DFT results

Formula, Space group, System, measured, Functional, Remark, Result
baddeleyite-type HfO2, -, -, "density = 10.3 g/cm³ (monoclinic, powder), a = 5.116, b = 5.172, c = 5.295 Å (on the paper's own axes)", DFT-PBEsol, -, ρ 10.32 g cm⁻³; avg. NN distance rNN 2.065 angstrom; a-axis lattice constant 5.078 angstrom; lattice parameter b 5.156 angstrom; c-axis length 5.246 angstrom; β angle of the conventional unit cell 99.64 deg
ScLaBiFeO6, R3, -, -, r²SCAN+rVV10, not the ground state, largest atomic spin magnetic moment 3.856 μ_B
ordered Pd2Ge0.5Si0.5, P-6m2, at p = 1.5 GPa, -, DFT-PBEsol, -, electronic density of states near the Fermi level (within about 0.2 eV) 0.506 states/eV per atom
GeSb2Se4, R-3m, -, -, DFT-r2SCAN, -, electronic density of states near the Fermi level (within about 0.2 eV) 0.221 states/eV per atom
CdCl2, R-3m, under uniaxial strain of -1.5% in the [1-100] direction, -, PBE+D3(BJ), -, "E(ε) − E(0) 0.875 meV/atom; uniaxial stress (+ tensile, − compressive) -0.649 GPa"
SnSi5, Imm2, at p = 1.5 GPa, -, revTPSS, doubtful: the gap is so narrow that the bands may be inverted, directional harmonic mean hole mass ⟨1/mh*⟩⁻¹ 0.200 mₑ
ordered In0.5Sc0.5N, P3m1, -, -, PET-OMat-S (machine-learned potential), -, G_Hill 50.10 GPa; E_Hill 133.0 GPa; stiffness matrix element C11 211.4 GPa; stiffness matrix element C12 105.2 GPa; stiffness matrix element C13 90.93 GPa; stiffness matrix element C33 166.7 GPa
Ti6BSi2, P-62m, -, -, DFT-PBE, -, theoretical band gap Eg 0.0 eV
CoNiAl2, P4/mmm, -, -, DFT-PBEsol, -, electronic density of states near the Fermi level (within about 0.2 eV) 0.549 states/eV per atom; average vF 3.898 10⁵ m/s
Zr3N4, I-43d, -, -, RPBE, doubtful: it includes the strain energy of another functional's geometry, formation energy per atom -1.4 eV per atom
RuIn3, P42/mnm, "+3% uniaxial strain along [001], other dimensions held", -, HSE06@PBE, -, theoretical band gap Eg 0.7 eV
CdZnSSe, P3m1, +0.5% biaxial strain in the (0001) plane, -, DFT-PBE, without LO-TO splitting, highest Γ-point phonon frequency 279 cm-1
RuMnPtNi, Pmmm, -, -, SevenNet-0 (machine-learned potential), without LO-TO splitting, highest Γ-point phonon frequency 217 cm-1
Nb2SeTe3, P3m1, -, -, PBE+D3(BJ), -, volume per atom 25 Å³ per atom
WS2, -, "sheet, +1.5% biaxial strain in its plane", -, DFT (LDA), without LO-TO splitting, highest Γ-point phonon frequency 435 cm-1
HfZrTi2O8, Cm, -, -, PET-OMAD-S (machine-learned potential), -, volume per atom 13 Å³ per atom
HfNb2N3, I4/mmm, -, -, DFT-r2SCAN, doubtful: it includes the strain energy of another functional's geometry, formation energy per atom -1.5 eV per atom
GeCSi6, R3, "-3% (0001) biaxial strain, out-of-plane dimension fixed", -, PET-OMat-S (machine-learned potential), -, E(ε) − E(0) 19.87 meV/atom; average in-plane stress (tensile positive) -6.878 GPa
double perovskite Sr2CuWO6, -, -, volume = 12.40 Å³/atom (diffraction), DFT (LDA), -, volume per atom 12 Å³ per atom
ordered Mg0.4Cd0.6O, Imm2, with the lattice vectors of Mg2Cu3O5, -, DFT-r2SCAN, -, avg. NN distance rNN 1.903 angstrom; avg. NN distance at the Cd site (4 neighbors) 2.061 angstrom
YPdSn, F-43m, -, -, DFT-r2SCAN, -, lowest zone-center optical phonon frequency (negative if imaginary) 121.0 cm-1
GeSi5, I-4m2, under biaxial strain of -2.25% in the (001) plane, -, SevenNet-0 (machine-learned potential), -, lowest zone-center optical phonon frequency (negative if imaginary) 123.1 cm-1
Ba3Ti2SnO9, Cmm2, under uniaxial strain of +2.4% in the [010] direction, -, DFT-r2SCAN, -, "E(ε) − E(0) 6.195 meV/atom; uniaxial stress (+ tensile, − compressive) 6.277 GPa"
chalcopyrite CuGaSe2, I-42d, -, "volume = 21.76 Å³/atom (293 K, diffraction)", DFT (LDA), -, volume per atom 21 Å³ per atom